Simulation summary

Q: What does scalar-relativistic r²SCAN give for an isolated pair of neutral Be and Te atoms (lowest electronic state found, head-on collision, by centre-of-mass energy) (remark: not checked against measurements)?
A: The distance of closest approach r0 at E = 1000 eV is 0.3746 angstrom and the distance of closest approach r0 at E = 3000 eV is 0.2333 angstrom.

Task: estimate the RPBE//rev-vdW-DF2 result for N(CH3)3/Ir(111) (periodic surface cell of 1.03 square nanometres).
Answer: integral adsorption energy per adsorbate at 1.0 nm⁻² (negative if bound) -0.16 eV, integral adsorption energy per adsorbate at 1.9 nm⁻² (negative if bound) 0.11 eV, integral adsorption energy per adsorbate at 2.9 nm⁻² (negative if bound) 0.36 eV and integral adsorption energy per adsorbate at 3.9 nm⁻² (negative if bound) 0.75 eV

Task: estimate the r²SCAN+rVV10 result for a free-standing (110) film of 4 cation layers cut from rutile (P42/mnm) TiO2 (2×1 cell, with 1 × (O replaced by 2 F) on each face per 38 Å² cell) (remark: not checked against measurements).
Answer: surface energy per unit area (mean of both faces, relative to the crystal and free HF and H2O at 0 K) 0.17 J/m², oxygen-to-fluorine substitution energy of the bare film per O replaced by 2 F (reactant HF, byproduct H2O, negative if favorable) -1.590 eV, absolute vacuum-level difference between the two surfaces 0.00 eV and ionisation potential shift relative to the clean slab (measured from the bulk valence band maximum, averaged over the two faces) 0.61 eV

Task: estimate the ωB97M(2)//PBE0-D3(BJ) result for the gas-phase reaction Nb2F10 → 2 NbF5 (remark: not checked against measurements).
Answer: reaction enthalpy for dissociation at 298 K 97.3 kJ mol⁻¹

Q: What does harmonic transition-state theory on r²SCAN+rVV10//rev-vdW-DF2 give for the conversion of surface-bound RhCl(CO)2 and AlH2 into surface-bound Rh(CO)2 and AlH2Cl on Rh(111) (remark: the same calculation in rev-vdW-DF2 missed its lab check on barriers; a bond is so stretched that an adsorbate may be little more than its pieces; the barrier may be far too high, as the path may not begin at the reactant's lowest pose; only an estimate, as no saddle converged; the slab's lower magnetic state isn't used; further bonds break past the saddle)?
A: The log10 of the site-normalized forward rate constant in s⁻¹ at unit coverages, 200 °C is 6.2, the log10 of the site-normalized forward rate constant in s⁻¹ at unit coverages, 300 °C is 7.3, the log10 of the site-normalized forward rate constant in s⁻¹ at unit coverages, 400 °C is 8.1 and the common logarithm of the rate constant of the back reaction in s⁻¹ per site, at 300 °C and unit coverages is -1.0.

Q: What does DD-PBE0 give for diffusion of the As interstitial or interstitialcy along the Σ5 (310)[001] symmetric tilt grain boundary in diamond-cubic Si (charge 0) (remark: not checked against measurements)?
A: The E_seg vs. the same defect in bulk Si (negative = bound) is -1.42 eV.

Task: estimate the HSE06 on r²SCAN geometries result for a Ga atom (bonded to 4 O; 3.52 Å from the defect) at an O vacancy holding one H (charge +1; as H on metal; the missing O was bonded to 3 Ga; nearest metals Ga at 1.8 Å, Ga at 2.0 Å, Ga at 2.9 Å, Ga at 3.0 Å and Ga at 3.4 Å) in a-Ga2O3 (remark: such values missed their lab check; a learned potential made the glass).
Answer: quadrupole interaction constant C_Q of the ⁷¹Ga nucleus -13.1 MHz

Q: What does ωB97M-V//ωB97X-D3(BJ) give for an intermediate of the gas-phase silylation Pt(CH2CHCH2)2 + Si2H6 → Pt(CH2CHCH2)(SiH3) + SiH3CH2CHCH2 (singlet, whose only reacting bonds are the old Pt-C and the new Pt-Si) (remark: not checked against measurements)?
A: The ΔH(298 K) relative to separated reactants is -78.3 kJ mol⁻¹.

Q: What does RPBE//rev-vdW-DF2 give for Ti(CH3CH(CH2)O)(CH3CH(CH3)O) adsorbed on Si/Ti-terminated C54-TiSi2(131) (axes a < b < c) (remark: the same calculation in rev-vdW-DF2 missed its lab check)?
A: The formation energy relative to Ti(s), CH4(g), H2O(g) and H2(g) is 2.17 eV.

Task: estimate the LAK on r²SCAN geometries result for an O atom (bonded to 1 Ga and 2 Zn; 3.32 Å from the defect) at interstitial H (charge -1; as a hydroxyl; nearest metals Zn at 2.3 Å, Zn at 2.6 Å, Zn at 2.6 Å, In at 2.7 Å and Ga at 3.0 Å) in amorphous InGaZnO_x (In/Ga/Zn molar ratio 5/1/3) (remark: such values missed their lab check; a learned potential made the glass; it may ionize in a larger cell; metals trap two of the electrons, and in HSE06 such forms are almost never as stable as charge +1).
Answer: C_Q(¹⁷O) -4.21 MHz

Q: What does r²SCAN+rVV10 give for the band of the wag of NH2 bonded to Al and Hf (mixed with the twist of NH2 bonded to Al and Hf; one mode per cell) at the reacting site after the step N-H* + Hf(NMe2)4 → N-Hf(NMe2)3* + HNMe2 on AlN(10-10) with 1 ML NH2 atop surface Al and 1 ML H atop surface N (one per site) (slab model with a cell area of 0.9 nm²) (remark: noisy force constants; the product may have lower forms)?
A: The band composition (share of the assigned motion) is 57 %.

Q: What does ωB97M-V without VV10//ωB97X-D3(BJ) give for gaseous As(NMe2)2 (name: bis(dimethylamido)arsenic)?
A: The total dipole moment is 0.64 D.

Task: estimate the scalar-relativistic r²SCAN result for the Ni–Br pair (neutral atoms, isolated) (in the lowest electronic state located).
Answer: HOMO energy at 2 Å -5.55 eV

Task: estimate the r²SCAN-D4//ωB97X-D3(BJ) result for the gas-phase ligand exchange MoF6 + BH3 → MoHF5 + BH2F (remark: not checked against measurements).
Answer: H(products) − H(reactants) at 298 K -10.4 kJ mol⁻¹

Task: estimate the r2SCAN result for an O atom (bonded to 1 In and 2 Zn; 2.78 Å from the defect) at an O vacancy holding one H (charge +1; as H on metal; the missing O was bonded to 1 Ga and 3 Zn; nearest metals Zn at 1.7 Å, Zn at 1.9 Å, Zn at 2.1 Å, Ga at 2.7 Å and In at 3.5 Å) in amorphous InGaZnO_x (In/Ga/Zn molar ratio 1/2/1) (remark: not checked against measurements; a learned potential made the glass; without the cell's charged background, about 0.2 eV higher per unit of positive charge; with the core hole its sign may differ).
Answer: O 1s XPS binding energy shift (initial-state approximation) referenced to the mean of all O sites in the defect-free film -0.64 eV and ΔEB(O 1s, initial state) with respect to the same site in the defect-free cell 0.09 eV

Task: estimate the a mean-field microkinetic model on rev-vdW-DF2 (worse than guessing on published processes) result for thermal atomic layer deposition of Mo on Mo(111) from MoCl4 and H2, with MoCl4 dosed first (doses: 10 Pa for 2 s then 100 Pa for 10 s, with 5 s purges) (remark: this model missed its lab check; the precursor may go on decomposing, so the real window may end far lower; the film may be impure).
Answer: minimum ALD-window substrate temperature (50–400 °C scanned) 200 °C and highest temperature of the ALD window, scanned from 50 to 400 °C 400 °C

Q: What does PBEsol ΔSCF on r²SCAN+rVV10 geometries give for an O atom (bonded to H and C; donating an H bond to O) of intact adsorbed EtCOOH on dried amorphous SiO2 surface with strained, exposed Si and a free OH density of 1.4 nm⁻² (surface coverage 0.69 nm⁻²) (remark: not checked against measurements; one small patch, and a learned potential made the glass; the surface is metastable, as it has a lower form; at best metastable, as a reacted form is lower)?
A: The core-level O 1s binding-energy shift (relative to O bonded to H and C in gaseous EtCOOH) is -0.21 eV.

Q: What does r²SCAN+rVV10 give for layered hexagonal (held flat) GaN with Sb on 4.17% of the cation sites (stress-free, one quasi-random Ga46Sb2N48 cell)?
A: The volume per cation site is 23.08 Å^3 and the c/a is 1.482.

Task: estimate the r2SCAN result for Si on Al's site next to interstitial H in alpha-Al2O3 in R-3c (charge 0, C1 symmetry, local vibrational mode: the highest of 3, mainly a stretch of Si-H) (remark: the structure may be metastable in r2SCAN).
Answer: mode kinetic energy fraction on the defect H 0.97, mode kinetic energy fraction on the defect Si 0.03 and polar angle θ of the displacement relative to c (defect H) 41 degrees

Task: estimate the PBE0-D3(BJ) result for gaseous VMeCl3.
Answer: interatomic distance between the central vanadium atom and the carbon atom of the ligand 1.977 angstrom, d_min(V-Cl), central atom to ligand 2.130 angstrom, longest V–Cl distance from central atom to ligand 2.141 angstrom, IAO partial charge of the central V atom 1.21 e and net atomic charge of the central vanadium atom by Bader partitioning 1.81 e

Q: What does PBEsol on rescaled r²SCAN geometries give for an unsupported 0.44-nm-thick nanosheet with (100) faces, made of ruthenium monosilicide in Pm-3m, cubic (3-atomic-layer slab, Si termination on both surfaces, 300 K, current ∥ [011]) (remark: not checked against measurements)?
A: The ballistic conductance per unit width is 5.09 G₀/nm, the ballistic conductance normalised to cross-sectional area is 0.903 ×10¹⁵ S/m², the ratio of ballistic conductance per cross-sectional area to that of the bulk is 2.00 and the CRTA conductivity divided by the bulk value at identical τ is 1.22.

Q: What does r2SCAN give for the bcc Mo(110) / Zr-terminated CrB-type ZrSi(010) junction (from bottom to top, 12:6 cell coincidence, strain no more than 1.7%, close-packed rows aligned) (remark: an idealized interface)?
A: The interlayer distance, lower Mo to upper ZrSi is 2.45 angstrom, the minimum Mo-Si interatomic distance, lower Mo to upper ZrSi is 2.54 angstrom and the minimum Mo-Zr interatomic distance, lower Mo to upper ZrSi is 2.67 angstrom.

Task: estimate the PBEsol on rescaled r²SCAN geometries result for an unsupported Ø 0.95 nm nanowire with [100] axial orientation, made of ruthenium aluminide in Pm-3m, cubic (wire stoichiometry Al8Ru8, 16 atoms in the 1D unit cell) (remark: functionals differ widely on its moments).
Answer: N(EF) 1.20 states/(eV atom)

Task: estimate the scalar-relativistic r²SCAN result for the O–In pair (neutral atoms, isolated) (lowest electronic state found, unrestricted calculation).
Answer: spin-squared expectation value ⟨S²⟩ at 1.1 Å 0.75, spin-squared expectation value ⟨S²⟩ at 1.2 Å 0.75, spin-squared expectation value ⟨S²⟩ at 1.3 Å 0.76, spin-squared expectation value ⟨S²⟩ at 1.4 Å 0.76, spin-squared expectation value ⟨S²⟩ at 1.5 Å 0.76 and spin-squared expectation value ⟨S²⟩ at 1.6 Å 0.76

Q: What does B2GP-PLYP-D3(BJ)//ωB97X-D3(BJ) give for the gas-phase dissociation Ni(CO)2(py) → Ni(CO)(py) + CO (py: pyridine) (remark: not checked against measurements)?
A: The bond strength (BDE, 0 K) is 1.42 eV.

Q: What does RPBE give for L21 InZrCu2?
A: The length of lattice vector a is 6.504 angstrom.
Experimentally, InZrCu2 (Fm-3m) has a = 6.37 Å (diffraction).

Q: What does PBEsol + Boltzmann transport with a constant mean free path give for Cr5B3 in I4/mcm (r2SCAN structure) (remark: the same calculation in r2SCAN missed its lab check)?
A: The apparent Hall density at T = 295 K based on the magnitude of the average RH is 4.97 ×10²² cm⁻³ and the μ_Hall/ℓ (T = 295 K, MFP ℓ in nm) is 1.65 cm² V⁻¹ s⁻¹.

Task: estimate the B3LYP-D4/C-PCM result for the first transition state in the aqueous cleavage of the Si-Ge bond of Si(OSiH3)2(GeH3)-GeH3 (a cluster model of SiGe under its native oxide) by OH⁻ (3 further explicit waters, etchant at 1 mol/L, associative path; at this point: Si-O forms and H transfer).
Answer: r(Si–Ge_leaving) 2.385 angstrom, abs(ν_imag) 826 1/cm, Si···O distance for the bond being formed 2.806 angstrom and angle of the bond being formed to the leaving-group bond 74 degrees

Q: What does r²SCAN+rVV10 with HSE06 band edges + a hydrogenic model with r²SCAN's band mass give for B on the Cd site in wurtzite cadmium sulfide (at the chemical-potential limit giving the lowest formation energy, Δμ(B) = -0.25 eV, Δμ(Cd) = -0.84 eV (elemental references)) (remark: not checked against measurements)?
A: The energy of formation for net charge 0 with the electron chemical potential at the VBM is 2.10 eV.

Task: estimate the ωB97M-V/SMD//B3LYP-D4 result for the second TS in the Si-Ge bond-breaking reaction of the SiGe model cluster Si(GeH3)2(OH)-GeH3 with HF2⁻(aq) (3 further explicit waters, etchant at 1 mol/L, associative path; at this point: Si-Ge breaks).
Answer: Wiberg bond index (WBI) for the Si-Ge bond to the departing group 0.10, intrinsic atomic orbital (IAO) charge on the Si center 1.16 e and IAO atomic charge on the departing Ge atom -0.38 e

Task: estimate the ωB97M-V/SMD//B3LYP-D4 with no outer waters result for the aqueous species WO2F3(OH)²⁻ (distorted octahedral, S = 0).
Answer: q_IAO(W) 2.15 e, average intrinsic atomic orbital (IAO) charge per F ligand -0.68 e, IAO partial charge of the OH ligand -0.49 e, mean IAO partial charge per oxo oxygen -0.82 e and highest IAO charge on any H atom 0.395 e

Task: estimate the transition-state theory on optB88-vdW//r²SCAN+rVV10 result for the reaction Ru(tmm)(CO)3 → C7H5O3Ru* + H* (by C-H scission; Ru(tmm)(CO)3 = tricarbonyl(trimethylenemethane)ruthenium) at a full inhibitor layer of trimethoxy(propyl)silane (bound by Si(nPr)(OMe)3 → SiC5H13O2* + CH2O* + ½ H2; 2.0 per nm²) on bare W(110) surface (10 Pa gas pressure, 1.48 nm² cell) (remark: not checked against measurements; an unconfirmed saddle; assumes that the H is carried off; the inhibitors move aside, over an unknown barrier; with estimated vibrations).
Answer: base-10 logarithm of the per-site net rate in s⁻¹ at 150 °C, assuming no competing reactions -14.5, base-10 logarithm of the per-site net rate in s⁻¹ at 250 °C, assuming no competing reactions -12.4 and base-10 logarithm of the per-site net rate in s⁻¹ at 350 °C, assuming no competing reactions -10.9